Simulation summary

Within DFT (PBEsol), SeTi2 in P63/mmc is found to have an elastic constant C33 of 265.1 GPa, an elastic constant C44 of 93.67 GPa, a Poisson's ratio (Hill average) of 0.255, a longitudinal speed of sound in a polycrystal of 6.183 km/s, a transverse speed of sound in a polycrystal of 3.548 km/s and an elastic Debye temperature of 456.8 K. Co2ErZr in Fm-3m was studied in DFT-LDA, where its net moment equals 0.00 μB/atom. Within SOGGA, RuCoPtAl in F-43m (remark: without LO-TO splitting) is found to have a top optical phonon of 292 cm-1. Au6PbSr2 in Fm-3m was studied in r2SCAN meta-GGA, where its density equals 11.62 g/cm³, its mean distance to the nearest neighbour equals 2.934 Å, its lattice constant a equals 9.633 Å and its mean distance from the Pb site to its 6 nearest neighbours equals 2.793 Å. Within MACE-MPA-0 (machine-learned potential), Zn2Cd2S3Se in Pmm2 is found to have an energy of formation of -0.70 eV/atom. In the lab, CO2 (Pa-3) at ambient pressure shows a volume of 14.82 Å³/atom (150 K, diffraction). carbon dioxide (CO2) in Pbcn (at 2 GPa) was studied in MACE-MPA-0+D3(BJ) (machine-learned potential), where its volume equals 13.9 Å³/atom. Within r2SCAN meta-GGA, FeSn5 in I4/mcm is found to have a mean distance to the nearest neighbour of 2.924 Å, a lattice constant a of 7.210 Å, a lattice constant c of 11.21 Å and a mean distance from the Sn site to its first shell of neighbours of 3.116 Å. HgMg2SeTe3Zn in Amm2 was studied in GLLB-SC, where its hole mass (harmonic mean over directions) equals 0.257 m_e. Pt3V2 in Immm (at 6 GPa) was studied in r2SCAN meta-GGA, where its volume equals 14.0 Å³/atom. Mg6Pt5Rh in Cmmm (-4.5% uniaxial strain along [010], other dimensions held) was studied in BEEF-vdW, where its calculated band gap equals 0.00 eV. CaO6SeTi in P312 (on the lattice of CaGeSeO6) was studied in TASK, where its calculated smallest direct gap equals 3.437 eV. Within DFT (PBEsol), CuNi4Se8 in F-43m is found to have a density of states within about 0.4 eV of the Fermi level of 0.596 states/eV per atom. Within rVV10, C2H8IN in C2/m (remark: without LO-TO splitting) is found to have a top optical phonon of 3063 cm-1. O3SeZn4 in I-42m was studied in HSE06 hybrid DFT, where its calculated smallest direct gap equals 1.877 eV. As4BeMgPbSn in C2 (C2 order) was studied in DFT (PBEsol), where its density equals 5.422 g/cm³, its mean distance to the nearest neighbour equals 2.404 Å, its lattice constant a equals 8.248 Å, its lattice constant b equals 11.88 Å, its lattice constant c equals 13.02 Å and its β of the conventional cell equals 108.4 °. CrMo2NPt in P4/mmm was studied in HSE06 hybrid DFT (remark: doubtful: it includes the strain energy of another functional's geometry), where its energy of formation equals -0.26 eV/atom.